Simulation summary

Formula; Space group; Case; experiment; Method; Remark; Result
Lu4Be3O9; P21/c; -; -; r2SCAN0; -; "ε_∞ 3.19; frequency of the lowest-lying optic mode at the zone centre 26 cm-1; maximum phonon frequency ω_max at Γ (with NAC) 1182 cm-1"
MoO3; P21; -; MoO3 (orthorhombic alpha-MoO3, Pnma): smallest direct gap = 3.2 eV (nanostructure, diffuse reflectance spectroscopy); HSE; -; calculated direct band gap 2.81 eV
Sr4Sb2Te; I-42d; -; -; HSE; -; calculated direct band gap 2.00 eV
CsLaCd2Te2S2; R-3m; -; -; r2SCAN+rVV10; -; ΔE_f -1.3 eV atom⁻¹
RaPt; P63/mmc; -; -; r²SCAN; -; ΔE_f -0.8 eV atom⁻¹
Ag4Mn3O8; P41212; temperature: 300; -; r2SCAN+U; without scattering by spins; "r2SCAN+U Boltzmann-transport lattice thermal conductivity κ_l along the highest-κ direction at room temperature 0.90 W m⁻¹ K⁻¹; orientation-averaged κ_ph at room temperature with all elements monoisotopic (Boltzmann transport, r2SCAN with a Hubbard U correction) 0.89 W m⁻¹ K⁻¹; lattice thermal conductivity along the a axis at room temperature from the Boltzmann transport equation with r2SCAN+U 0.90 W m⁻¹ K⁻¹; κ_lat,b (300 K, BTE, r²SCAN+U) 0.90 W m⁻¹ K⁻¹; κ_L along c at room temperature (r2SCAN+U, phonon BTE) 0.84 W m⁻¹ K⁻¹"
Zr2Al5Si(1 0 0) slab; C2/m; -; -; r²SCAN; -; surface formation energy 1.7 J/m2
LiBaC12; P6/mmm; -; -; r²SCAN; -; "D_calc 3.28 g cm⁻³; energy above the lowest-energy combination of other phases 1 meV per atom; cohesive energy E_c 6.87 eV atom⁻¹; density of states at the Fermi energy 0.19 per eV per atom"
Cd4GeTeS5; Cc; -; -; HSE; -; calculated direct band gap 2.44 eV
Rb2Li2Mg3H4F6; I4/mmm; -; -; r2SCAN+rVV10; -; net magnetization 0.0 Bohr magnetons per atom
Li3B5O8(OH)2; P41212; -; -; HSE; -; calculated band gap 7.9 eV
gamma-gallium monoselenide; R3m; -; band gap = 2.0 eV; HSE; -; calculated direct band gap 1.84 eV
GeTa2O6; C2/c; -; -; HSE; -; calculated band gap 3.4 eV
TaB (tantalum monoboride); Pnma; -; TaB (Cmcm): volume = 11.21 Å³/atom (diffraction); r²SCAN; -; volume 11 A^3/atom
Sc2NiS; Cmcm; -; -; r2SCAN, from the Fermi surface; -; average plasma frequency ω_p 3.29 eV
ZrNF; P21/m; -; -; r²SCAN; -; calculated direct band gap 2.45 eV
La2O2(CO3) (lanthanum dioxide carbonate); Cmcm; -; -; r²SCAN; -; calculated band gap 4.3 eV
AgZn3(2 0 1) slab; Pmmn; -; -; r²SCAN; -; WF 4.3 eV
BeZr6I12; R-3; -; -; r²SCAN; -; net magnetization 0.0 Bohr magnetons per atom
Tb4FeCr3O12; P-1; -; -; r2SCAN+rVV10; 4f levels left out; calculated band gap 1.2 eV
Ba3Al2Bi4; C2/c; temperature: 900, bands: hse06, carriers: holes, doping: 19; -; perturbation theory (r2SCAN); -; electronic dielectric constant supplied to AMSET 11.7
Pd5TlTe2; I4/mmm; -; -; r2SCAN+rVV10; -; bulk elastic modulus 49 GPa
BaAl4SnTe8; C2; -; -; HSE; -; calculated band gap 2.2 eV
CuInSeS; I212121; -; -; Boltzmann equation in the hybrid HSE06; -; "proportion of κ_lat carried by interband phonon tunnelling at room temperature in HSE06 2.00 %; HSE06 Boltzmann-transport lattice thermal conductivity anisotropy (highest/lowest direction) at room temperature 1.06; LTC in the most thermally resistive direction at room temperature from the phonon Boltzmann equation at the HSE06 level 5.46 W m⁻¹ K⁻¹; HSE06 average phonon linewidth-to-frequency ratio at room temperature 2.9 %; orientationally averaged κ_ph at room temperature from the BTE with HSE06 force constants 5.59 W m⁻¹ K⁻¹"
Mn3Ni2Rh; P-3m1; (10-13) surface; -; r²SCAN; -; WF 4.2 eV
ZnAl2SnN4; P-42m; -; -; HSE06 with spin-orbit coupling where it matters, at 300 K; -; m*_DOS,h (HSE06) 2.16 mₑ
TiWO5; Cm; -; -; r2SCAN+U; -; static dielectric constant 25
Li2Sn2Te3(01-18) slab; R-3m; -; -; r2SCAN+rVV10; -; surface formation energy 0.3 J/m2
KCu2Te2; I4/mmm; -; -; r²SCAN; -; "r2SCAN electron-phonon resistivity at room temperature in the lowest-resistivity direction 24.41 μΩ·cm; ratio of the largest to the smallest principal resistivity calculated with r2SCAN 17.59; ρ_ph(77 K) from Ziman's formula with r2SCAN 7.69 μΩ·cm; temperature coefficient of the phonon-limited resistivity at room temperature in r2SCAN 0.343 % per K; Drude momentum relaxation time at room temperature calculated with r²SCAN 13.9 fs; unscreened plasma frequency ω_p from the r²SCAN functional 3.15 eV"
RuRh3In4; Cmmm; -; -; r2SCAN+rVV10; -; ΔE_f -0.4 eV atom⁻¹
Ca4LaBiTa2O12; P21; -; -; r²SCAN; -; bulk elastic modulus 131 GPa
wurtzite zinc monosulfide; -; -; band gap = 3.91 eV (2H, 2 K, gap at Gamma); r2SCAN+rVV10; -; calculated direct band gap 2.77 eV